At the DFT (LDA) level, PdCo3Si8 in Cmmm shows a mass per unit volume of 5.448 g/cc, an average nearest-neighbour interatomic distance of 2.285 Å, an a-axis lattice constant of 7.569 Å, a b of 10.88 Å, a lattice parameter c of 3.761 Å and a mean bond length between the Pd site and its 8 nearest neighbours of 2.432 Å.

According to DFT-PBEsol, MoW in Imma (initially C2/m) has a mass per unit volume of 14.98 g/cc, an average nearest-neighbour interatomic distance of 2.718 Å, an a-axis lattice constant of 3.138 Å, a b of 4.448 Å, a lattice parameter c of 8.887 Å and a shortest interatomic distance involving W of 2.718 Å.

At the rVV10 level, B3GaN2P2 in Pmm2 shows a mass per unit volume of 2.838 g/cc, an average nearest-neighbour interatomic distance of 1.621 Å, an a-axis lattice constant of 3.075 Å, a b of 6.802 Å, a lattice parameter c of 5.374 Å and an average distance from the P site to the atoms in its nearest-neighbour shell of 1.888 Å.

At the DFT-PBEsol level, Ga2LiPd in Fm-3m shows a mass per unit volume of 7.480 g/cc, an average nearest-neighbour interatomic distance of 2.632 Å, an a-axis lattice constant of 6.078 Å and a mean bond length between the Ga site and its 8 nearest neighbours of 2.632 Å. When it is measured, a = 6.055 Å (diffraction).

According to DFT-PBEsol, Ge2HfO8Zr in Pmm2 has a mass per unit volume of 7.546 g/cc, an average nearest-neighbour interatomic distance of 2.087 Å, an a-axis lattice constant of 3.460 Å, a b of 4.925 Å, a lattice parameter c of 7.012 Å and a mean bond length between the Ge site and its 8 nearest neighbours of 2.097 Å.

According to DFT-PBEsol, CaGe2 in P-3m1 has a mass per unit volume of 4.564 g/cc, an average nearest-neighbour interatomic distance of 2.688 Å, an a-axis lattice constant of 4.014 Å, a lattice parameter c of 4.833 Å and a shortest interatomic distance involving Ca of 3.001 Å.

At the DFT-PBEsol level, GeO2 in Fddd shows a mass per unit volume of 3.500 g/cc, an a-axis lattice constant of 5.023 Å and a lattice parameter c of 15.56 Å. Experiment gives GeO2 (α) a density of 6.239 g/cm³.

According to DFT-PBEsol, Al2Cu in P4/mmm (pressurized to 9 GPa) has a mass per unit volume of 4.428 g/cc, an average nearest-neighbour interatomic distance of 2.428 Å and a shortest interatomic distance involving Cu of 2.428 Å. As measured, Al2Cu (θ, I4/mcm) at ambient pressure has a density of 4.36 g/cm³.

At the DFT-PBE level, Bi4Nb3Ta in Pmm2 shows a mass per unit volume of 11.55 g/cc, an average nearest-neighbour interatomic distance of 2.888 Å, an a-axis lattice constant of 3.838 Å, a b of 3.858 Å, a lattice parameter c of 12.57 Å and a mean bond length between the Bi site and its 6 nearest neighbours of 2.893 Å.

At the DFT-PBE level, Al2Ga2N3P in Amm2 (ordered variant in Amm2) shows a mass per unit volume of 4.135 g/cc, an average nearest-neighbour interatomic distance of 2.002 Å, an a-axis lattice constant of 3.342 Å, a b of 6.814 Å and a lattice parameter c of 9.395 Å.

At the DFT-PBE level, Al2As2GaInSb2 in Cc shows a mass per unit volume of 4.660 g/cc, an average nearest-neighbour interatomic distance of 2.566 Å, an a-axis lattice constant of 12.11 Å, a b of 8.625 Å, a lattice parameter c of 8.624 Å and a β (conventional cell) of 90.24 deg.

At the DFT-PBE level, FeRu in R-3m (remark: not the ground state) shows a mass per unit volume of 10.20 g/cc, an average nearest-neighbour interatomic distance of 2.610 Å, an a-axis lattice constant of 2.638 Å, a lattice parameter c of 12.71 Å and a shortest interatomic distance involving Ru of 2.610 Å.

According to DFT-PBE, rock-salt MgS (biaxial ε∥ = +1.5%, (001) plane) has a mass per unit volume of 2.572 g/cc, an average nearest-neighbour interatomic distance of 2.589 Å, a shortest S–X distance (X in the first shell) of 2.589 Å, a distance from sulfur to the furthest atom in its first coordination sphere of 2.651 Å and a strain component in the direction normal to (001) of -0.867 %. Experiment gives unstrained MgS (cubic, Fm-3m) a density of 2.68 g/cm³ (theoretical density).

According to DFT-PBEsol, TaVS5 in Pm (at 10 GPa) has a mass per unit volume of 5.849 g/cc, an average nearest-neighbour interatomic distance of 2.252 Å, a distance from sulfur to the furthest atom in its first coordination sphere of 2.400 Å and a ΔV/V0 of -20.44 %.

According to DFT-PBEsol, SeSn4Te3 in R3m has a mass per unit volume of 6.394 g/cc, an average nearest-neighbour interatomic distance of 2.975 Å, an a-axis lattice constant of 8.795 Å, a lattice parameter c of 10.89 Å and a mean bond length between the Sn site and its 6 nearest neighbours of 3.125 Å.

According to DFT-PBE, Ni3PtZn4 in R3 has a mass per unit volume of 9.922 g/cc, an average nearest-neighbour interatomic distance of 2.465 Å, an a-axis lattice constant of 6.564 Å, a lattice parameter c of 8.514 Å and a mean bond length between the Zn site and its 13 nearest neighbours of 2.716 Å.

According to DFT-PBE, HfNb2C3 in C2/m (C2/m order with 39% unlike pairs) has a mass per unit volume of 9.507 g/cc, an average nearest-neighbour interatomic distance of 2.243 Å, an a-axis lattice constant of 10.63 Å, a b of 3.206 Å, a lattice parameter c of 9.075 Å and a β (conventional cell) of 115.3 deg.

At the DFT-PBEsol level, Ga2LiNaTe4 in I-42m shows a mass per unit volume of 4.481 g/cc and an average nearest-neighbour interatomic distance of 2.698 Å.

According to DFT-PBEsol, BaO6PbSn2 in P4/mmm has a mass per unit volume of 8.135 g/cc, an average nearest-neighbour interatomic distance of 2.216 Å, an a-axis lattice constant of 4.107 Å, a lattice parameter c of 8.204 Å and a mean bond length between the Ba site and its 12 nearest neighbours of 2.914 Å.

At the DFT-PBEsol level, SrTaNO2 in Pmc21 shows a mass per unit volume of 7.989 g/cc, an average nearest-neighbour interatomic distance of 2.081 Å, an a-axis lattice constant of 3.966 Å, a b of 5.742 Å, a lattice parameter c of 5.742 Å and a shortest interatomic distance involving Ta of 1.903 Å.

At the DFT-PBE level, O6Pb2TiZr in P4/mmm shows a mass per unit volume of 7.911 g/cc, an average nearest-neighbour interatomic distance of 2.162 Å, an a-axis lattice constant of 4.100 Å, a lattice parameter c of 8.111 Å and a mean bond length between the Pb site and its 12 nearest neighbours of 2.889 Å.

At the DFT-PBE level, Ni2GeSi in P21 shows a mass per unit volume of 7.275 g/cc, an average nearest-neighbour interatomic distance of 2.376 Å, an a-axis lattice constant of 4.652 Å, a b of 4.554 Å, a lattice parameter c of 4.703 Å and a β (conventional cell) of 91.97 deg.

At the DFT-PBE level, AlBiO3 in R3 shows a mass per unit volume of 7.489 g/cc, an average nearest-neighbour interatomic distance of 2.040 Å, an a-axis lattice constant of 5.583 Å and a lattice parameter c of 13.99 Å. When AlBiO3 (perovskite, R3c) is measured, the density is 8.201 g/cm³ (from unit-cell volume).

At the DFT-r2SCAN level, AlC4SnTa6 in P-6m2 shows a mass per unit volume of 13.01 g/cc, an average nearest-neighbour interatomic distance of 2.314 Å, an a-axis lattice constant of 3.124 Å, a lattice parameter c of 19.34 Å and a mean bond length between the Sn site and its 6 nearest neighbours of 2.985 Å.